First-principles data

According to Boltzmann equation in r2SCAN+rVV10, Pt2IrTeSe5 (Cm) has an off-diagonal share of the lattice thermal conductivity at room temperature from r2SCAN Boltzmann transport of 0.66 % and a mean fractional phonon linewidth ⟨Γ/ω⟩ at room temperature from r²SCAN of 0.3 %.

At the Boltzmann equation in r2SCAN level, B20 RuSi shows an off-diagonal share of the lattice thermal conductivity at room temperature from r2SCAN Boltzmann transport of 1.00 %, a highest-to-lowest directional ratio of lattice thermal conductivity κl at room temperature obtained by solving the BTE with r2SCAN force constants of 1.00, a smallest principal value of the lattice thermal conductivity tensor at room temperature from the Boltzmann transport equation with r²SCAN of 16.02 W/mK, a mean relative spectral width of the phonon modes at room temperature from Boltzmann transport theory at the r²SCAN level of 0.70 % and a directionally averaged lattice thermal conductivity κL at room temperature from the r2SCAN phonon BTE of 16.02 W/mK.

According to Boltzmann equation in r2SCAN, Na7BiMg2HgTeO12 (C2) has an off-diagonal share of the lattice thermal conductivity at room temperature from r2SCAN Boltzmann transport of 20.37 %, a highest-to-lowest directional ratio of lattice thermal conductivity κl at room temperature obtained by solving the BTE with r2SCAN force constants of 2.32, a smallest principal value of the lattice thermal conductivity tensor at room temperature from the Boltzmann transport equation with r²SCAN of 1.17 W/mK, a mean fractional phonon linewidth ⟨Γ/ω⟩ at room temperature from r²SCAN of 3.0 % and a lattice thermal conductivity (κxx + κyy + κzz)/3 at room temperature in r2SCAN of 2.1 W/mK.

According to Boltzmann equation in r2SCAN, perovskite SmScO3 has an off-diagonal share of the lattice thermal conductivity at room temperature from r2SCAN Boltzmann transport of 9.00 %, a highest-to-lowest directional ratio of lattice thermal conductivity κl at room temperature obtained by solving the BTE with r2SCAN force constants of 1.19, a smallest principal value of the lattice thermal conductivity tensor at room temperature from the Boltzmann transport equation with r²SCAN of 4.21 W/mK, a mean relative spectral width of the phonon modes at room temperature from Boltzmann transport theory at the r²SCAN level of 2.60 % and a directionally averaged lattice thermal conductivity κL at room temperature from the r2SCAN phonon BTE of 4.58 W/mK.

At the Boltzmann equation in r2SCAN level, NaSrLaZn3O6 (P212121) shows an off-diagonal share of the lattice thermal conductivity at room temperature from r2SCAN Boltzmann transport of 27.64 %, a highest-to-lowest directional ratio of lattice thermal conductivity κl at room temperature obtained by solving the BTE with r2SCAN force constants of 1.26, a smallest principal value of the lattice thermal conductivity tensor at room temperature from the Boltzmann transport equation with r²SCAN of 1.99 W/mK, a mean fractional phonon linewidth ⟨Γ/ω⟩ at room temperature from r²SCAN of 4.2 % and a lattice thermal conductivity (κxx + κyy + κzz)/3 at room temperature in r2SCAN of 2.28 W/mK.

At the Boltzmann equation in r2SCAN level, ZnGa2GeN4 (Pc) shows an off-diagonal share of the lattice thermal conductivity at room temperature from r2SCAN Boltzmann transport of 0.24 %, a highest-to-lowest directional ratio of lattice thermal conductivity κl at room temperature obtained by solving the BTE with r2SCAN force constants of 1.12, a smallest principal value of the lattice thermal conductivity tensor at room temperature from the Boltzmann transport equation with r²SCAN of 86.83 W/mK, a mean relative spectral width of the phonon modes at room temperature from Boltzmann transport theory at the r²SCAN level of 0.40 %, a directionally averaged lattice thermal conductivity κL at room temperature from the r2SCAN phonon BTE of 90.66 W/mK and a r2SCAN orientationally averaged lattice thermal conductivity κ_lat for 20 nm grains at room temperature of 9.4 W/mK.

At the Boltzmann equation in r2SCAN level, MgF2 (Pa-3) shows an off-diagonal share of the lattice thermal conductivity at room temperature from r2SCAN Boltzmann transport of 9.00 %, a highest-to-lowest directional ratio of lattice thermal conductivity κl at room temperature obtained by solving the BTE with r2SCAN force constants of 1.00, a smallest principal value of the lattice thermal conductivity tensor at room temperature from the Boltzmann transport equation with r²SCAN of 9.76 W/mK, a mean fractional phonon linewidth ⟨Γ/ω⟩ at room temperature from r²SCAN of 1.7 % and a directionally averaged lattice thermal conductivity κL at room temperature from the r2SCAN phonon BTE of 9.76 W/mK. When MgF2 (P42/mnm) is measured, the thermal conductivity is 14.6 W/(m K) (Kodak Irtran 1).

At the Boltzmann equation in r2SCAN+rVV10 level, BaAgP (P63/mmc) shows an off-diagonal share of the lattice thermal conductivity at room temperature from r2SCAN Boltzmann transport of 2.00 %, a highest-to-lowest directional ratio of lattice thermal conductivity κl at room temperature obtained by solving the BTE with r2SCAN force constants of 1.02, a smallest principal value of the lattice thermal conductivity tensor at room temperature from the Boltzmann transport equation with r²SCAN of 4.26 W/mK, a mean relative spectral width of the phonon modes at room temperature from Boltzmann transport theory at the r²SCAN level of 1.30 % and a r²SCAN+rVV10 κl,avg at room temperature of 4.3 W/mK.

At the Boltzmann equation in r2SCAN level, KTiTaO5 (Pnma) shows an off-diagonal share of the lattice thermal conductivity at room temperature from r2SCAN Boltzmann transport of 17.63 %, a highest-to-lowest directional ratio of lattice thermal conductivity κl at room temperature obtained by solving the BTE with r2SCAN force constants of 4.90, a smallest principal value of the lattice thermal conductivity tensor at room temperature from the Boltzmann transport equation with r²SCAN of 0.88 W/mK, a mean relative spectral width of the phonon modes at room temperature from Boltzmann transport theory at the r²SCAN level of 3.39 % and a lattice thermal conductivity (κxx + κyy + κzz)/3 at room temperature in r2SCAN of 2.4 W/mK.

At the Boltzmann equation in r2SCAN+rVV10 level, molybdenite (MoS2) (P63/mmc) shows an off-diagonal share of the lattice thermal conductivity at room temperature from r2SCAN Boltzmann transport of 0.06 %, a highest-to-lowest directional ratio of lattice thermal conductivity κl at room temperature obtained by solving the BTE with r2SCAN force constants of 23.06, a smallest principal value of the lattice thermal conductivity tensor at room temperature from the Boltzmann transport equation with r²SCAN of 4.34 W/mK, a mean relative spectral width of the phonon modes at room temperature from Boltzmann transport theory at the r²SCAN level of 0.19 % and a r²SCAN+rVV10 κl,avg at room temperature of 68.0 W/mK. In the lab, it shows a thermal conductivity of 52 W/(m K) (298 K, few-layer).

At the Boltzmann equation in r2SCAN level, ordered Ga0.25Al0.75As (R3m) shows an off-diagonal share of the lattice thermal conductivity at room temperature from r2SCAN Boltzmann transport of 0.00 %, a highest-to-lowest directional ratio of lattice thermal conductivity κl at room temperature obtained by solving the BTE with r2SCAN force constants of 1.56, a smallest principal value of the lattice thermal conductivity tensor at room temperature from the Boltzmann transport equation with r²SCAN of 34.23 W/mK, a mean relative spectral width of the phonon modes at room temperature from Boltzmann transport theory at the r²SCAN level of 0.30 % and a lattice thermal conductivity (κxx + κyy + κzz)/3 at room temperature in r2SCAN of 46.9 W/mK.

According to Boltzmann equation in r2SCAN, SrLu3AlSiO9 (P21/c) has an off-diagonal share of the lattice thermal conductivity at room temperature from r2SCAN Boltzmann transport of 28.00 %, a mean fractional phonon linewidth ⟨Γ/ω⟩ at room temperature from r²SCAN of 3.9 % and a lattice thermal conductivity (κxx + κyy + κzz)/3 at room temperature in r2SCAN of 1.9 W/mK.

At the Boltzmann equation in r2SCAN level, hexagonal WSi2 (P6222) shows an off-diagonal share of the lattice thermal conductivity at room temperature from r2SCAN Boltzmann transport of 1.54 %, a highest-to-lowest directional ratio of lattice thermal conductivity κl at room temperature obtained by solving the BTE with r2SCAN force constants of 1.42, a smallest principal value of the lattice thermal conductivity tensor at room temperature from the Boltzmann transport equation with r²SCAN of 12.61 W/mK, a mean relative spectral width of the phonon modes at room temperature from Boltzmann transport theory at the r²SCAN level of 0.72 % and a lattice thermal conductivity (κxx + κyy + κzz)/3 at room temperature in r2SCAN of 14.4 W/mK. When WSi2 (I4/mmm) is measured, the thermal conductivity is 46 W/(m K) (298 K).

At the Boltzmann equation in r2SCAN level, Y2WO6 (P2/c) shows an off-diagonal share of the lattice thermal conductivity at room temperature from r2SCAN Boltzmann transport of 11.27 %, a highest-to-lowest directional ratio of lattice thermal conductivity κl at room temperature obtained by solving the BTE with r2SCAN force constants of 1.39, a smallest principal value of the lattice thermal conductivity tensor at room temperature from the Boltzmann transport equation with r²SCAN of 4.10 W/mK, a mean relative spectral width of the phonon modes at room temperature from Boltzmann transport theory at the r²SCAN level of 1.93 % and a directionally averaged lattice thermal conductivity κL at room temperature from the r2SCAN phonon BTE of 4.73 W/mK.

According to Boltzmann equation in r2SCAN+rVV10, ordered Mg0.5Cd0.5Sb2 (C2221) has an off-diagonal share of the lattice thermal conductivity at room temperature from r2SCAN Boltzmann transport of 6.52 %, a highest-to-lowest directional ratio of lattice thermal conductivity κl at room temperature obtained by solving the BTE with r2SCAN force constants of 1.21, a smallest principal value of the lattice thermal conductivity tensor at room temperature from the Boltzmann transport equation with r²SCAN of 1.03 W/mK, a mean relative spectral width of the phonon modes at room temperature from Boltzmann transport theory at the r²SCAN level of 2.40 % and a directionally averaged lattice thermal conductivity κL at room temperature from the r2SCAN phonon BTE of 1.15 W/mK.

At the Boltzmann equation in r2SCAN+rVV10 level, monoclinic As2Se3 (P21/c) shows an off-diagonal share of the lattice thermal conductivity at room temperature from r2SCAN Boltzmann transport of 4.00 %, a highest-to-lowest directional ratio of lattice thermal conductivity κl at room temperature obtained by solving the BTE with r2SCAN force constants of 4.79, a smallest principal value of the lattice thermal conductivity tensor at room temperature from the Boltzmann transport equation with r²SCAN of 0.69 W/mK, a mean relative spectral width of the phonon modes at room temperature from Boltzmann transport theory at the r²SCAN level of 1.20 % and a r²SCAN+rVV10 κl,avg at room temperature of 1.9 W/mK. Experiment gives As2Se3 (phase not stated) a thermal conductivity of 1.4 W/(m K) (polycrystal, 300 K, approximate value).

According to Boltzmann equation in r2SCAN, tetragonal SrMoO4 has an off-diagonal share of the lattice thermal conductivity at room temperature from r2SCAN Boltzmann transport of 7.44 %, a highest-to-lowest directional ratio of lattice thermal conductivity κl at room temperature obtained by solving the BTE with r2SCAN force constants of 1.17, a smallest principal value of the lattice thermal conductivity tensor at room temperature from the Boltzmann transport equation with r²SCAN of 3.32 W/mK, a mean relative spectral width of the phonon modes at room temperature from Boltzmann transport theory at the r²SCAN level of 2.12 % and a lattice thermal conductivity (κxx + κyy + κzz)/3 at room temperature in r2SCAN of 3.7 W/mK. Experiment gives it a thermal conductivity of 4.04 W/(m K) (in the basal plane, 295 K, quoted from Flournoy and Brixner 1965).

According to Boltzmann equation in r2SCAN+rVV10, Au3NbTe4 (Fmm2) has an off-diagonal share of the lattice thermal conductivity at room temperature from r2SCAN Boltzmann transport of 9.12 %, a highest-to-lowest directional ratio of lattice thermal conductivity κl at room temperature obtained by solving the BTE with r2SCAN force constants of 2.06, a smallest principal value of the lattice thermal conductivity tensor at room temperature from the Boltzmann transport equation with r²SCAN of 0.36 W/mK, a mean relative spectral width of the phonon modes at room temperature from Boltzmann transport theory at the r²SCAN level of 4.92 % and a directionally averaged lattice thermal conductivity κL at room temperature from the r2SCAN phonon BTE of 0.59 W/mK.

According to Boltzmann equation in r2SCAN, Cs4HgGa12Sb6P4 (R3) has an off-diagonal share of the lattice thermal conductivity at room temperature from r2SCAN Boltzmann transport of 16.84 %, a highest-to-lowest directional ratio of lattice thermal conductivity κl at room temperature obtained by solving the BTE with r2SCAN force constants of 1.02, a smallest principal value of the lattice thermal conductivity tensor at room temperature from the Boltzmann transport equation with r²SCAN of 0.84 W/mK, a mean relative spectral width of the phonon modes at room temperature from Boltzmann transport theory at the r²SCAN level of 1.53 % and a directionally averaged lattice thermal conductivity κL at room temperature from the r2SCAN phonon BTE of 0.84 W/mK.

According to Boltzmann equation in r2SCAN, ZnGa2O4 (R-3) has an off-diagonal share of the lattice thermal conductivity at room temperature from r2SCAN Boltzmann transport of 10.26 %, a highest-to-lowest directional ratio of lattice thermal conductivity κl at room temperature obtained by solving the BTE with r2SCAN force constants of 2.09, a κ_lat along the lowest-conductivity axis (T = 300 K, r²SCAN) of 5.60 W/mK, a mean relative spectral width of the phonon modes at room temperature from Boltzmann transport theory at the r²SCAN level of 1.18 % and a directionally averaged lattice thermal conductivity κL at room temperature from the r2SCAN phonon BTE of 7.68 W/mK. In the lab, ZnGa2O4 (spinel, Fd-3m) shows a thermal conductivity of 22.13 W/(m K) (single crystal, 298 K).

According to Boltzmann equation in r2SCAN, ZnPbP8 (P21/m) has an off-diagonal share of the lattice thermal conductivity at room temperature from r2SCAN Boltzmann transport of 3.60 %, a highest-to-lowest directional ratio of lattice thermal conductivity κl at room temperature obtained by solving the BTE with r2SCAN force constants of 2.71, a smallest principal value of the lattice thermal conductivity tensor at room temperature from the Boltzmann transport equation with r²SCAN of 2.33 W/mK, a mean relative spectral width of the phonon modes at room temperature from Boltzmann transport theory at the r²SCAN level of 1.33 % and a directionally averaged lattice thermal conductivity κL at room temperature from the r2SCAN phonon BTE of 4.24 W/mK.

According to Boltzmann equation in r2SCAN, Cu2CdSiSe2S2 (C2) has an off-diagonal share of the lattice thermal conductivity at room temperature from r2SCAN Boltzmann transport of 2.97 %, a highest-to-lowest directional ratio of lattice thermal conductivity κl at room temperature obtained by solving the BTE with r2SCAN force constants of 1.21, a smallest principal value of the lattice thermal conductivity tensor at room temperature from the Boltzmann transport equation with r²SCAN of 2.90 W/mK, a mean relative spectral width of the phonon modes at room temperature from Boltzmann transport theory at the r²SCAN level of 3.40 % and a lattice thermal conductivity (κxx + κyy + κzz)/3 at room temperature in r2SCAN of 3.3 W/mK.

According to Boltzmann equation in r2SCAN, ScSbO4 (P2/c) has an off-diagonal share of the lattice thermal conductivity at room temperature from r2SCAN Boltzmann transport of 2.00 %, a highest-to-lowest directional ratio of lattice thermal conductivity κl at room temperature obtained by solving the BTE with r2SCAN force constants of 1.24, a smallest principal value of the lattice thermal conductivity tensor at room temperature from the Boltzmann transport equation with r²SCAN of 14.57 W/mK, a mean relative spectral width of the phonon modes at room temperature from Boltzmann transport theory at the r²SCAN level of 1.00 % and a directionally averaged lattice thermal conductivity κL at room temperature from the r2SCAN phonon BTE of 15.87 W/mK.

At the Boltzmann equation in r2SCAN level, GeS2 (I-42d) shows an off-diagonal share of the lattice thermal conductivity at room temperature from r2SCAN Boltzmann transport of 1.02 %, a highest-to-lowest directional ratio of lattice thermal conductivity κl at room temperature obtained by solving the BTE with r2SCAN force constants of 1.36, a smallest principal value of the lattice thermal conductivity tensor at room temperature from the Boltzmann transport equation with r²SCAN of 6.57 W/mK, a mean relative spectral width of the phonon modes at room temperature from Boltzmann transport theory at the r²SCAN level of 0.63 % and a lattice thermal conductivity (κxx + κyy + κzz)/3 at room temperature in r2SCAN of 7.4 W/mK.

At the Boltzmann equation in r2SCAN level, trirutile ZnTa2O6 shows an off-diagonal share of the lattice thermal conductivity at room temperature from r2SCAN Boltzmann transport of 15.41 %, a highest-to-lowest directional ratio of lattice thermal conductivity κl at room temperature obtained by solving the BTE with r2SCAN force constants of 1.14, a smallest principal value of the lattice thermal conductivity tensor at room temperature from the Boltzmann transport equation with r²SCAN of 4.05 W/mK, a mean relative spectral width of the phonon modes at room temperature from Boltzmann transport theory at the r²SCAN level of 4.25 %, a directionally averaged lattice thermal conductivity κL at room temperature from the r2SCAN phonon BTE of 4.42 W/mK and a r2SCAN orientationally averaged lattice thermal conductivity κ_lat for 20 nm grains at room temperature of 2.7 W/mK.

According to Boltzmann equation in r2SCAN+rVV10, Ge2Te3 (P-31m) has an off-diagonal share of the lattice thermal conductivity at room temperature from r2SCAN Boltzmann transport of 6.00 % and a mean relative spectral width of the phonon modes at room temperature from Boltzmann transport theory at the r²SCAN level of 2.70 %.

At the Boltzmann equation in r2SCAN+rVV10 level, ordered Cs2ZnSn0.5Ge0.5Te4 (P-1) shows an off-diagonal share of the lattice thermal conductivity at room temperature from r2SCAN Boltzmann transport of 44.98 %, a highest-to-lowest directional ratio of lattice thermal conductivity κl at room temperature obtained by solving the BTE with r2SCAN force constants of 1.56, a smallest principal value of the lattice thermal conductivity tensor at room temperature from the Boltzmann transport equation with r²SCAN of 0.20 W/mK, a mean relative spectral width of the phonon modes at room temperature from Boltzmann transport theory at the r²SCAN level of 5.64 % and a r²SCAN+rVV10 κl,avg at room temperature of 0.27 W/mK.

At the Boltzmann equation in r2SCAN level, CuHgInTe3 (P21) shows an off-diagonal share of the lattice thermal conductivity at room temperature from r2SCAN Boltzmann transport of 10.01 %, a mean fractional phonon linewidth ⟨Γ/ω⟩ at room temperature from r²SCAN of 3.8 % and a directionally averaged lattice thermal conductivity κL at room temperature from the r2SCAN phonon BTE of 1.18 W/mK.

According to Boltzmann equation in r2SCAN, Sr3La4O9 (Cc) has an off-diagonal share of the lattice thermal conductivity at room temperature from r2SCAN Boltzmann transport of 26.78 %, a highest-to-lowest directional ratio of lattice thermal conductivity κl at room temperature obtained by solving the BTE with r2SCAN force constants of 1.05, a smallest principal value of the lattice thermal conductivity tensor at room temperature from the Boltzmann transport equation with r²SCAN of 2.33 W/mK, a mean relative spectral width of the phonon modes at room temperature from Boltzmann transport theory at the r²SCAN level of 3.37 % and a lattice thermal conductivity (κxx + κyy + κzz)/3 at room temperature in r2SCAN of 2.4 W/mK.

According to Boltzmann equation in r2SCAN, Ag2ZnO2 (C2/c) has an off-diagonal share of the lattice thermal conductivity at room temperature from r2SCAN Boltzmann transport of 7.00 %, a highest-to-lowest directional ratio of lattice thermal conductivity κl at room temperature obtained by solving the BTE with r2SCAN force constants of 3.07, a smallest principal value of the lattice thermal conductivity tensor at room temperature from the Boltzmann transport equation with r²SCAN of 1.56 W/mK, a mean relative spectral width of the phonon modes at room temperature from Boltzmann transport theory at the r²SCAN level of 2.60 % and a directionally averaged lattice thermal conductivity κL at room temperature from the r2SCAN phonon BTE of 2.94 W/mK.

At the Boltzmann equation in r2SCAN level, verbeekite (PdSe2) shows an off-diagonal share of the lattice thermal conductivity at room temperature from r2SCAN Boltzmann transport of 0.73 %, a highest-to-lowest directional ratio of lattice thermal conductivity κl at room temperature obtained by solving the BTE with r2SCAN force constants of 2.33, a smallest principal value of the lattice thermal conductivity tensor at room temperature from the Boltzmann transport equation with r²SCAN of 4.93 W/mK, a mean relative spectral width of the phonon modes at room temperature from Boltzmann transport theory at the r²SCAN level of 0.63 %, a directionally averaged lattice thermal conductivity κL at room temperature from the r2SCAN phonon BTE of 8.26 W/mK and a r2SCAN orientationally averaged lattice thermal conductivity κ_lat for 50 nm grains at room temperature of 4.2 W/mK. Experiment gives PdSe2 (Pbca) a thermal conductivity of 25.35 W/(m K) (nanostructure, 7.2 nm, in the basal plane, 295 K, micro-Raman thermometry).

At the Boltzmann equation in r2SCAN+rVV10 level, NbF4 (I4/mmm) shows an off-diagonal share of the lattice thermal conductivity at room temperature from r2SCAN Boltzmann transport of 12.00 %, a lattice thermal conductivity anisotropy κ_max/κ_min at room temperature (dispersion-corrected r2SCAN) of 3.2 and a mode-averaged phonon linewidth normalized by frequency at room temperature in r2SCAN with van der Waals corrections of 5.4 %.